DFT results

Calculations on monoclinic HgCN2 (P21/c) with r2SCAN+rVV10 yield a mean atomic volume of 15.0 Å^3/atom. Experiment gives it a volume of 15.25 Å³/atom (diffraction). Calculations on V3CrAl2C2 (P3m1) with r²SCAN yield a mean atomic volume of 11.7 Å^3/atom.